Simulation summary

[r2SCAN+U+rVV10] manganese hexafluorozirconate (#148): largest site-resolved magnetic moment = 4.27 Bohr magnetons, magnetization = 0.00 T, magnetic energy difference ΔE = E_other − EFM (lowest-energy other order) = -1 meV per magnetic atom
[r²SCAN] Fe₂Ga intermetallic (#139): largest site-resolved magnetic moment = 2.66 Bohr magnetons, magnetization = 1.57 T, modulus of the electron spin polarization P(EF) = 2 %, magnetic energy difference ΔE = E_other − EFM (lowest-energy other order) = 75 meV per magnetic atom
[r²SCAN] Co₂Ti₁₀N₅I₃ (#115) (remark: the magnetic order is undecided): largest site-resolved magnetic moment = 1.64 Bohr magnetons, magnetization = 0.04 T, modulus of the electron spin polarization P(EF) = 22 %, magnetic energy difference ΔE = E_other − EFM (lowest-energy other order) = 0.0 meV per magnetic atom
[r2SCAN+U] barium strontium vanadium oxide (BaSrV₂O₆) (#36): largest site-resolved magnetic moment = 0.84 Bohr magnetons, magnetization = 0.18 T, magnetic energy difference ΔE = E_other − EFM (lowest-energy other order) = 7 meV per magnetic atom
[r²SCAN] iron cobalt nickel silicide (Fe₃Co₂NiSi₂) (#38): largest site-resolved magnetic moment = 2.64 Bohr magnetons, magnetization = 1.42 T, modulus of the electron spin polarization P(EF) = 21 %, magnetic energy difference ΔE = E_other − EFM (lowest-energy other order) = 23 meV per magnetic atom
[r2SCAN+U] BaCuSi2O6 (I4/mmm): largest site-resolved magnetic moment = 0.70 Bohr magnetons, magnetization = 0.00 T, magnetic energy difference ΔE = E_other − EFM (lowest-energy other order) = -5 meV per magnetic atom
[r²SCAN] A-site-ordered spinel CuInCr₄S₈: largest site-resolved magnetic moment = 2.70 Bohr magnetons, magnetization = 0.00 T, magnetic energy difference ΔE = E_other − EFM (lowest-energy other order) = -5 meV per magnetic atom [experiment: ordered moment 2.54 μB (A-site ordered spinel (breathing pyrochlore), for Cr, 2 K, powder neutron diffraction)]
[r2SCAN+rVV10] HfTaAs2 (P-6m2) (remark: the magnetic order is undecided): largest site-resolved magnetic moment = 0.21 Bohr magnetons, magnetization = 0.10 T, modulus of the electron spin polarization P(EF) = 53 %, magnetic energy difference ΔE = E_other − EFM (lowest-energy other order) = 0.0 meV per magnetic atom